Computed values

formula  symmetry  case  functional  remark  result  observed
InGaSSe  P3m1  +2.4% biaxial strain in the (0001) plane  PBE+D3(BJ)  -  perpendicular strain ε_⊥ along the (0001) normal -1.681 %  -
monoclinic aluminum tantalate  C2/m  -  PET-MAD-S 1.6+D3(BJ) (machine-learned potential)  -  mean atomic volume 12 Å3/atom  volume 11.73 Å³/atom (diffraction)
cubic BTO  -  -  PET-OMAD-S+D3(BJ) (machine-learned potential)  -  mean atomic volume 12 Å3/atom  volume 12.86 Å³/atom (diffraction)
monoclinic Sc2GeSiO7  Cm  -  r2SCAN meta-GGA  -  theoretical band gap E_g 4.9 eV  -
ordered In0.5Ga0.5Te  -  2D sheet  HSE06@PBE  doubtful  electron affinity 3.6 eV  -
monoclinic VCrSe2  C2/m  uniaxial strain ε = -2.4% along [010]  PET-OMat-S (machine-learned potential)  doubtful: it relaxed to a cell whose proportions differ from the given one's by over 8%  mean atomic volume 18 Å3/atom  -
HfZr2TiSi4  Pm  -1% biaxial strain in the (001) plane  DFT (PBE)  -  strain energy E_s 3.408 meV atom⁻¹; average in-plane stress (tensile positive) -3.209 GPa  -
monoclinic PtNi3Ge4  Pm  under biaxial strain of +1% in the (100) plane, other dimensions fixed  PW91  -  theoretical band gap E_g 0.0 eV  -
orthorhombic BeCo2O3  Imm2  under biaxial strain of -3% in the (001) plane, other dimensions fixed  AM05  -  maximum atom-resolved spin moment 2.033 μB  -
tetragonal silver indium tungstate  I-4  -  DFT (PBE)  -  volumetric mass density 7.744 g/cm^3; mean NN distance 1.917 Å; lattice parameter along the a axis 5.209 Å; cell length c 11.35 Å; mean bond length between the W site and its 4 nearest neighbours 1.817 Å  -
monoclinic diphosphorus triselenide  P21/c  -  LAK  -  theoretical band gap E_g 1.9 eV  -
trigonal CoPtCu  P3m1  -  DFT (PBE)  -  formation energy 0.0 eV per atom  -
orthorhombic ordered Hf0.5Zr0.5N  Fdd2  -  PET-OMat-S (machine-learned potential)  -  mean atomic volume 12 Å3/atom  -
cubic Li3Bi  Fm-3m  -  PBE+D3  without LO-TO splitting  maximum zone-center phonon frequency (no LO-TO splitting) 329 cm^-1  -
orthorhombic VWO4  Pmn21  -  DFT (PBE)  -  volumetric mass density 7.639 g/cm^3; mean NN distance 1.938 Å; lattice parameter along the a axis 2.843 Å; b lattice parameter 9.541 Å; cell length c 4.789 Å; mean bond length between the V site and its 6 nearest neighbours 1.977 Å  -
trigonal GeSi2  P-3m1  (0001) biaxial strain, ε = +1%  r2SCAN meta-GGA  -  CBM effective mass 0.28 m₀  -
hafnium indium carbide MAX phase  -  (0001) biaxial strain, ε = +1.5%  DFT (PBE)  -  lattice parameter along the a axis 3.374 Å; cell length c 14.77 Å; volumetric mass density 11.03 g/cm^3; mean NN distance 2.507 Å; smallest first-neighbour distance of carbon 2.290 Å; distance from carbon to the furthest atom in its first coordination sphere 2.290 Å  unstrained Hf2InC (P63/mmc): a = 3.31 Å (powder, X-ray diffraction), density 11.57 g/cm³ (theoretical density from lattice parameters)
wurtzite GaP  P63mc  -0.5% uniaxial strain along [11-20]  SevenNet-0+D3(BJ) (machine-learned potential)  without LO-TO splitting  maximum zone-center phonon frequency (no LO-TO splitting) 329 cm^-1  unstrained GaP (F-43m): highest zone-centre phonon 364.2 cm⁻¹ (far-infrared ellipsometry)
orthorhombic IrMoO5  Amm2  (001) biaxial strain, ε = +1.6%  DFT (PBEsol)  -  lattice parameter along the a axis 3.813 Å; b lattice parameter 3.971 Å; cell length c 12.26 Å; volumetric mass density 6.587 g/cm^3; mean NN distance 1.903 Å; smallest first-neighbour distance of oxygen 1.776 Å  -
rubidium iodide  -  2D sheet  MACE-MPA-0 (machine-learned potential)  -  lowest Γ-point phonon frequency excluding acoustic modes (imaginary reported as negative) 19.90 cm^-1  -
HgZnSe2  P3m1  +2% uniaxial strain along [0001], other dimensions held  SevenNet-l3i5 (machine-learned potential)  without LO-TO splitting  maximum zone-center phonon frequency (no LO-TO splitting) 175 cm^-1  -
Li2Pd3SeO8  R-3m  -  SevenNet-l3i5 (machine-learned potential)  -  mean atomic volume 12 Å3/atom  -
tetragonal MgLaYO4  I4mm  at 6 GPa  WC  -  mean atomic volume 12 Å3/atom  -
monoclinic hafnium silicate  P2  [001]–[010] shear strain: +1.5%  DFT (PBEsol)  doubtful  m_h* (harmonic average over directions) 2.215 m₀  -
orthorhombic ordered W0.5Mo0.5Se2  Pmma  (100) biaxial strain, ε = +3%  PBE+D3(BJ)  without LO-TO splitting  maximum zone-center phonon frequency (no LO-TO splitting) 329 cm^-1  -
rhombohedral ordered CdS0.4Se0.2Te0.4  R3m  -2.25% [0001] uniaxial strain, lateral dimensions fixed  PET-MAD-S 1.6 (machine-learned potential)  without LO-TO splitting  maximum zone-center phonon frequency (no LO-TO splitting) 286 cm^-1  -
tetragonal KInSe2  I-42d  -  DFT (PBEsol)  -  formation energy -0.9 eV per atom  -
trigonal TaNbC  P3m1  ordered, space group P3m1, 30% unlike pairs  DFT (PBE)  -  volumetric mass density 11.27 g/cm^3; mean NN distance 2.195 Å; lattice parameter along the a axis 3.127 Å; cell length c 24.88 Å  -
high quartz (silica)  -  uniaxial strain ε = +0.5% along [1-100]  r2SCAN meta-GGA  -  theoretical band gap E_g 6.3 eV  unstrained SiO2 (amorphous, fused silica): band gap 9.0 eV (298 K)
Ba2Hf2N3Cl3  P-4m2  -  HSE06@PBE  -  theoretical band gap E_g 1.4 eV  -
B2 MgGd  -  -  DFT (PBE)  -  average Fermi velocity 2.858 10⁵ m/s; maximum atom-resolved spin moment 7.152 μB  -
kochkarite (PbBi4Te7)  P-3m1  -0.75% biaxial strain in the (0001) plane  PBE+D3(BJ)  -  lattice parameter along the a axis 4.376 Å; cell length c 24.01 Å; volumetric mass density 8.075 g/cm^3; mean NN distance 3.110 Å; smallest first-neighbour distance of bismuth 3.059 Å; distance from bismuth to the furthest atom in its first coordination sphere 3.237 Å  unstrained PbBi4Te7 (trigonal, P-3m1): a = 4.423, c = 23.876 Å (XRD), density 7.91 g/cm³ (X-ray density)